First-principles data

At the PBEsol level, In3GaAl4O12 [R3] shows an electron effective mass of 0.29 m_0.
At the WC level, tungsten cobalt nickel silicide (W2CoNiSi2) [#166] shows a DOS near E_F (about ±0.2 eV) of 0.504 states/eV per atom, a degree of spin polarisation around E_F of 14.71 % and a largest local magnetic moment (spin contribution) of 0.875 μ_B.
At the PBE level, vacancy-ordered double perovskite Rb2SeBr6 [#225] shows an a-axis length of 10.86 Å, a crystal density of 3.787 g/cm3 and a mean distance to the closest neighbouring atom of 2.880 Å.
At the PBE level, samarium nickel silicide (Sm5Ni17Si8) [#38] shows an a-axis length of 3.968 Å, a cell parameter along the b axis of 24.65 Å and a unit-cell parameter c of 8.848 Å.
According to LDA (VWN), Bi2Sr2CdCu2O8 [I4/mmm] has a calculated electronic band gap of 0.00 eV.
At the optB88-vdW level, CaBSiN [P4/nmm] shows a ΔH_f of -0.80 eV atom⁻¹.
According to PBEsol, the Co-Ga compound CoGa3 [#136] (-0.5% axial strain in the [001] direction) has a strain averaged over the two transverse directions of 0.132 %.
At the vdW-DF-cx level, orthorhombic palladium diselenide shows a V/N of 20.2 A^3/atom. Experimentally, PdSe2 (Pbca) has a volume of 21.20 Å³/atom (diffraction).
At the PET-OMat-S (machine-learned potential) level, TaSi5C6 [P3m1] shows a ΔH_f of -0.13 eV atom⁻¹.
At the rev-vdW-DF2 level, PbSnSSe [#6] (-3% equibiaxial strain in (001)) shows a longest Pb–neighbour distance in the first coordination sphere of 3.583 Å and an ε_⊥ (normal to the (001) plane) of 1.504 %.
At the vdW-DF level, Co2Ni2GeSi3 [#6] shows a DOS near E_F (about ±0.2 eV) of 0.427 states/eV per atom.
At the LDA level, tin zinc oxide (SnZn3O4) [#156] (remark: doubtful: the gap is so narrow that the bands may be inverted) shows a hole eff. mass (directional harmonic avg.) of 0.966 m_0.
According to PBE, corundum V2O3 [R-3c] (+2.4% uniaxial strain along [0001]) has a largest local magnetic moment (spin contribution) of 1.038 μ_B. As measured, unstrained V2O3 (R-3c) has an ordered moment of 1.2 μB (for V).
At the PBEsol level, B2AsSb [#156] shows a crystal density of 5.752 g/cm3, a mean distance to the closest neighbouring atom of 2.121 Å, an a-axis length of 3.528 Å, a unit-cell parameter c of 5.847 Å and an avg. NN distance at the B site (4 neighbors) of 2.172 Å.
At the PBE+D3(BJ) level, potassium gold fluoride (K2AuF4) [#12] (remark: doubtful: it includes the strain energy of another functional's geometry) shows a ΔH_f of -1.94 eV atom⁻¹.
At the SevenNet-l3i5+D3(BJ) (machine-learned potential) level, WMoSe3Te [P3m1] shows a V/N of 21.1 A^3/atom.